formula & symmetry & case & theory & remark & result & measured \\
\hline
FeRhS4 & P2_1/c, No. 14 & (0 1 0) face, film thickness 11.0 Å & GGA-PBEsol & - & electronic density of states near the Fermi level (within about 0.2 eV) 0.425 states/eV per atom; spin polarisation in the vicinity of the Fermi level 5.39 %; maximum atom-resolved spin moment 0.462 μ_B & - \\
Ga4Al2PAs5 & P1 & neutral P interstitial, 24-atom cell, from the pure elements & PET-MAD-S 1.6 (machine-learned potential) & - & E_form 2.90 eV & - \\
SrSnS2 & Cm, No. 8 & - & r²SCAN & - & cell length a 6.009 Å; unit-cell parameter b 5.952 Å; lattice parameter c 6.012 Å; interaxial angle β in the conventional cell 92.31 degrees & - \\
ordered LiTe0.5S1.5 & P2_1/c, No. 14 & - & HSE & - & calculated band-gap energy 1.21 eV & optical gap = 1.95 eV (at an unstated temperature, from the optical absorption spectrum) \\
TiFe2Rh & - & (110) film, about 8 Å thick, with Os for the outermost Fe & r²SCAN & - & net magnetization 0.79 μB per atom & - \\
B1 tantalum carbide & - & (0 0 1) face, film thickness 11.1 Å & r²SCAN & - & electronic density of states near the Fermi level (within about 0.2 eV) 0.310 states/eV per atom & - \\
Mg2Ir2Si & P4/mbm, No. 127 & (1 0 0) face, film thickness 6.1 Å & TM & - & electronic density of states near the Fermi level (within about 0.2 eV) 0.570 states/eV per atom & - \\
KRbAl2As2O & P-1, No. 2 & - & mBEEF & doubtful: it includes the strain energy of another functional's geometry & excess enthalpy over a mechanical mixture of C2/m Rb2Al2As2O and C2/m K2Al2As2O 2.710 meV per atom & - \\
CV2 & Pbcn, No. 60 & (0 0 1) face, film thickness 12.5 Å & SevenNet-l3i5 (machine-learned potential) & - & surface energy σ 3.65 J m-2 & - \\
Hf2NiCu3Ga2 & P3m1 & neutral Cu-on-Ga antisite (next to 6 Cu), 32-atom cell & r²SCAN & - & electronic density of states near the Fermi level (within about 0.4 eV) 0.444 states/eV per atom & - \\
gadolinium fluoride & Pnma, No. 62 & (1 0 0) face, film thickness 9.8 Å & r²SCAN & - & electron affinity 2.26 eV & - \\
SrPdIn & P-6m2, No. 187 & neutral Sr vacancy, pure-element reservoirs, 36-atom supercell & BEEF-vdW & doubtful: it includes the strain energy of another functional's geometry & E_form 2.27 eV & - \\
Ir8In & I4/mmm, No. 139 & (1 0 0) face, film thickness 8.2 Å & HSE & - & electronic density of states near the Fermi level (within about 0.2 eV) 0.905 states/eV per atom & - \\
Ag3Cu2 & P4/mmm, No. 123 & - & r²SCAN & - & cell length a 2.851 Å; lattice parameter c 18.40 Å & - \\
SrAu2Ga2 & P4/nmm, No. 129 & neutral Au vacancy (4-fold site), pure-element reservoirs, 30-atom supercell & BEEF-vdW & doubtful: it includes the strain energy of another functional's geometry & E_form 0.81 eV & - \\
SrCaZnP2 & Cmc21 & - & GGA-PBEsol & - & reciprocal of the direction-averaged inverse hole effective mass 0.333 m0; GH 35.74 GPa; E_Hill 88.19 GPa; VRH Poisson's ratio 0.234; longitudinal sound speed in the polycrystalline material 5.243 km/s & - \\